Formula & Space group & Case & Method & Remark & Result & measured \\
\hline
GaCo2Y3 & P4/mmm & -0.75% biaxial strain parallel to (001) & DFT (PBEsol) & - & frequency of the lowest Γ-point optical mode (negative values denote imaginary frequencies) 67.52 1/cm & - \\
Ca2CoO3 & P-3m1 & on the lattice of Ca2MnO3 & DFT (r2SCAN) & doubtful: the run may have ended in a false, metastable or unconverged electronic or spin state; without LO-TO splitting & maximum zone-center phonon frequency (no LO-TO splitting) 499 1/cm & - \\
ScAlN2 & I41/amd & -4.5% biaxial strain in the (110) plane & PET-OMat-S (machine-learned potential) & - & ΔE vs. the undeformed cell 72.86 meV atom⁻¹; mean in-plane normal stress in the tension-positive convention -27.39 GPa & - \\
CrMoV2 & Fm-3m & - & DFT (r2SCAN) & - & V/N 13.3 A^3/atom & - \\
NbLaBa2O6 & C2/m & ε_[010] = -1%, uniaxial & PET-MAD-S 1.6+D3(BJ) (machine-learned potential) & - & V/N 15.9 A^3/atom & unstrained NbLaBa2O6 (C2/m): volume 15.61 Å³/atom (300 K, diffraction) \\
GaPt2Ti & P6_3/mmc & - & DFT (r2SCAN) & - & a 4.210 Å; lattice parameter c 8.335 Å; calculated density 13.18 g/cc; mean distance to the closest neighbouring atom 2.600 Å & - \\
SnThRb2S4 & P2/m & - & HISS+SOC & - & computed smallest direct gap 2.422 eV & - \\
TiHfN2O & I4mm & -0.8% biaxial strain parallel to (110) & PET-OMAD-S (machine-learned potential) & - & ΔE vs. the undeformed cell 2.194 meV atom⁻¹; mean in-plane normal stress in the tension-positive convention -2.882 GPa & - \\
MnAgCuSbS4 & I-4 & - & DFT (r2SCAN) & - & V/N 22.3 A^3/atom & - \\
AlInSb2 & P-4m2 & -0.8% biaxial strain parallel to (001) & hybrid DFT (HSE06) & - & computed smallest direct gap 1.179 eV; ΔE vs. the undeformed cell 0.995 meV atom⁻¹; mean in-plane normal stress in the tension-positive convention -0.629 GPa & - \\
In4NP3 & P3m1 & - & hybrid DFT (HSE06) & - & computed band gap 0.00 eV & - \\
AgLaMg2F8 & I4/mmm & - & DFT (PBEsol) & - & hole effective mass mh* harmonically averaged over directions 6.168 m_0 & - \\
Al3CuAg2W2 & P4mm & - & rMS-RPBEl & - & V/N 15.2 A^3/atom & - \\
VCa2O3 & Immm & - & DFT (r2SCAN) & - & V/N 12.3 A^3/atom & - \\
InZn4La & Cmmm & at the lattice parameters of LaCu4In & hybrid DFT (HSE06) & - & electronic density of states near the Fermi level (within about 0.2 eV) 0.216 states/eV per atom & - \\
SnZn2AuNa & I4mm & at the lattice parameters of SrAuZn2Sn & SG4 & - & electronic density of states near the Fermi level (within about 0.2 eV) 0.392 states/eV per atom & - \\